At the GGA-PBEsol level, CNNbTa [P6_3mc, hexagonal] (under -0.8% of biaxial strain in the (0001) plane) shows a unit cell dimension a of 3.076 Å and a c-axis length of 10.60 Å.

According to LDA, a (10-10) slab of MgZn2-type Al2Hf (4.5 Å film) has a vacuum work function of 4.1 eV.

At the SCAN level, a (0001) slab of SiSn [P-6m2, hexagonal] (20.9 Å film, hydrogen-capped) shows an ionization potential of 4.5 eV.

According to GGA-PBEsol, the Vac_Ag× defect in AgPt3 [Cmmm, orthorhombic] (under +0.5% of biaxial strain in the (110) plane, 32-atom cell) has a DOS within ~0.4 eV of E_F of 0.907 states/eV per atom.

At the PET-OMat-S (machine-learned potential) level, a (010) slab of Sb2Te3 (antimony telluride) [Immm, orthorhombic] (12.5 Å film) shows a surface energy γ of 0.1 J m⁻².

According to SevenNet-0+D3(BJ) (machine-learned potential), the Se_Br defect in AuBr (gold(I) bromide) [P4_2/ncm, tetragonal] (under +1.2% of biaxial strain in the (001) plane, 1 in 16) has a substitutional energy of 0.7 eV.

According to SCAN, a neutral Se vacancy (site 1 of 3) in Ga4Se3S [P3m1] (32-atom cell, from the pure elements) (remark: doubtful: it includes the strain energy of another functional's geometry) has an E_f of 3.0 eV.

At the r²SCAN level, the I_S defect (site 1 of 4) in HgMg4S4Se2Zn [Cm, monoclinic] (1 in 8) shows a unit cell dimension a of 21.37 Å, a unit-cell parameter b of 4.151 Å, a c-axis length of 6.729 Å, a ⟨d⟩ from the doped site to its 4 NNs of 2.907 Å and a per-atom volume change ΔV/V_0 of 4.575 %.

At the r²SCAN level, the Pb_Hf defect in HfN2Zr [Pmma, orthorhombic] (25% Pb) shows a DOS within ~0.4 eV of E_F of 0.287 states/eV per atom.

According to PBE+D3(BJ), a nanosheet of beta-gallium(II) sulfide [P6_3/mmc, hexagonal] (4 layers) has an average distance from each atom to its closest neighbor of 2.342 Å, a vertical distance between the top and bottom atoms of 27.74 Å and a mean layer spacing of 7.702 Å.

According to GGA-PBE, CdMg2Pr [Fm-3m, cubic] has a magnetic moment of 0.6 Bohr magnetons per atom.

According to LDA, the Sb_Te defect (next to 3 W) in Te4TiW [P-6m2, hexagonal] (1 in 16) has a DOS within ~0.4 eV of E_F of 0.583 states/eV per atom.

At the vdW-DF-cx level, a (100) slab of Cu2Mg2SbSn [Pmn2_1, orthorhombic] (8.7 Å film) (remark: doubtful: it includes the strain energy of another functional's geometry) shows a surface energy γ of 1.1 J m⁻².

At the GGA-PBEsol level, the (110) surface of VWGe2Si2 [P4/mmm] (9.1 Å film) shows a DOS within ~0.2 eV of E_F of 0.821 states/eV per atom.

According to HSEsol, a (10-10) slab of wurtzite zinc oxide (11.2 Å film) has a theoretical minimum direct band gap of 2.420 eV. In the lab, bulk ZnO (wurtzite, P63mc) shows a band gap of 3.2 eV.

At the r²SCAN level, rutile titanium dioxide shows an atomic volume of 10 Å3/atom. When TiO2 (P42/mnm) is measured, the volume is 10.40 Å³/atom (diffraction).

According to GGA-PBEsol, Y3BiO4SeS [Amm2] has a CBM effective mass of 0.97 mₑ.

According to GGA-PBEsol, the Vac_Ge× defect (site 2 of 2) in Ge2S3Sn [P3m1, trigonal] (24-atom cell) has a theoretical electronic gap between occupied and empty levels of 0.000 eV.

At the PBE0@PBE level, a (10-10) slab of Rb2SnF6 (rubidium hexafluorostannate) [P-3m1, trigonal] (21.4 Å film) shows an electron affinity (EA) of 1.5 eV.

According to HSE06@PBE, a (11-20) slab of BeCdSe3Zn [P3m1, trigonal] (7.9 Å film) has an ionization potential of 6.4 eV.

At the LDA level, a (100) slab of Ge2NbTi [Cmmm, orthorhombic] (3.6 Å film) (remark: doubtful: it includes the strain energy of another functional's geometry) shows a surface energy γ of 2.2 J m⁻².

According to r²SCAN, a (110) slab of zinc-blende gallium phosphide (21.1 Å film) has an ionization potential of 5.5 eV. As measured, it has an ionisation energy of 5.95 eV ((110) face).

According to PBE+D3(BJ), a neutral Pt vacancy (next to 6 Te) in PtSTe [P-3m1] (24-atom cell) has a DOS within ~0.4 eV of E_F of 0.322 states/eV per atom.

According to SevenNet-0 (machine-learned potential), B substituting for Ge (site 1 of 2) in GeSi2N4 [Pm] (1 in 4) has a substitutional energy of -0.1 eV.

According to r²SCAN, a (10-10) slab of hcp aluminum (14.8 Å film) (remark: doubtful: it includes the strain energy of another functional's geometry) has a surface energy γ of 0.9 J m⁻². When Al (Fm-3m) is measured, the mean surface energy is 0.98 J/m².

At the GGA-PBEsol level, the (110) surface of rock-salt LiCl [Fm-3m] (19.7 Å film) shows a theoretical minimum direct band gap of 5.204 eV. As measured, bulk LiCl (Fm-3m) has a band gap of 9.4 eV.

At the SevenNet-0 (machine-learned potential) level, a neutral Cu-on-Au antisite in AuCuAl4 [I422] (24-atom cell, from the pure elements) shows an E_f of 0.3 eV.

According to r²SCAN, the Pd_Ir defect in IrSi (iridium monosilicide) [P2_13, cubic] (1 in 16) has a unit cell dimension a of 4.744 Å, a ⟨d⟩ from the doped site to its 13 NNs of 2.747 Å and a per-atom volume change ΔV/V_0 of 0.234 %.

According to PW91, the (0001) surface of β-Si3N4 [P63/m] (7.3 Å film) (remark: doubtful: it includes the strain energy of another functional's geometry) has a surface energy γ of 2.7 J m⁻². Measurements on Si3N4 (phase not stated) find a mean surface energy of 1.8 J/m² (clean powder surface).

According to GGA-PBEsol, a (11-20) slab of GaInLi3 [R3m, rhombohedral] (4.6 Å film) has a vacuum work function of 3.5 eV.

At the MACE-MPA-0 (machine-learned potential) level, a (100) slab of Ge2Hf3 [P4/mbm, tetragonal] (3.6 Å film) shows a surface energy γ of 2.0 J m⁻².

At the GGA-PBE level, the C_N defect (next to 1 Si) in ZnSiN2 (zinc silicon nitride) [R3m, rhombohedral] (1 in 14) (remark: doubtful: the moment doesn't fit the electron count, so bands are partly filled on this k-mesh) shows a total spin magnetic moment of the cell of 0.777 μB and a largest atomic spin magnetic moment of 0.157 μB.